{"formula": "ordered Ga0.5Al0.5N", "case": "(11-20) thin film, ~8 Å thick, outermost Ga replaced by Sc", "xc": "LDA", "theoretical E_gap [eV]": 2.3}
{"formula": "CrNaSe2", "sg": "R-3m", "xc": "HSE06", "theoretical E_gap [eV]": 1.4}
{"formula": "cubic PbBaO3", "sg": "Pm-3m", "xc": "r2SCAN", "theoretical E_gap [eV]": 0.0}
{"formula": "tetragonal ZrO2(100) surface", "case": "7.2-Å-thick slab", "xc": "r2SCAN", "theoretical E_gap [eV]": 4.0, "lab value": "bulk ZrO2 (tetragonal, P42/nmc): band gap 5.8 eV"}
{"formula": "CuLaSrO4(100) surface", "sg": "I4mm", "case": "7.6-Å-thick slab", "xc": "LDA", "theoretical E_gap [eV]": 0.0}
{"formula": "Al2CS", "sg": "R-3m", "case": "(11-20) surface, 4.8 Å film", "xc": "PBEsol", "theoretical E_gap [eV]": 0.0}
{"formula": "Fe2Ni", "sg": "Immm", "case": "(010) surface, 6.8 Å film", "xc": "PBEsol", "theoretical E_gap [eV]": 0.0}
{"formula": "GeSiO4", "sg": "Cmmm", "case": "(100) surface, 15.3 Å film", "xc": "rSCAN", "theoretical E_gap [eV]": 3.1}
{"formula": "AlFeF5", "sg": "Immm", "xc": "HSE06", "theoretical E_gap [eV]": 4.6}
{"formula": "wurtzite GaSb", "xc": "AM05", "remark": "doubtful: the gap is so narrow that the bands may be crossed or inverted", "theoretical E_gap [eV]": 0.1, "lab value": "GaSb (P63mc): band gap 0.84 eV (nanostructure, monochromated valence EELS onset)"}
{"formula": "VTiSi4(010) surface", "sg": "Amm2", "case": "6.9-Å-thick slab", "xc": "LDA", "theoretical E_gap [eV]": 0.0}
{"formula": "Ga3InSeS3", "sg": "P3m1", "xc": "r2SCANh", "theoretical E_gap [eV]": 2.1}
{"formula": "Zn2MgCdO4", "sg": "Amm2", "xc": "PBE0@PBE", "theoretical E_gap [eV]": 3.0}
{"formula": "WGeSi(110) surface", "sg": "I4mm", "case": "11.5-Å-thick slab", "xc": "optB86b-vdW", "theoretical E_gap [eV]": 0.0}
{"formula": "zinc-blende AlN(110) surface", "case": "15.5-Å-thick slab", "xc": "PBE", "theoretical E_gap [eV]": 2.8, "lab value": "bulk AlN (zinc blende, F-43m): band gap 5.34 eV (indirect)"}
{"formula": "ordered RuP0.5As0.5", "sg": "Pmn21", "xc": "PW91", "theoretical E_gap [eV]": 0.0}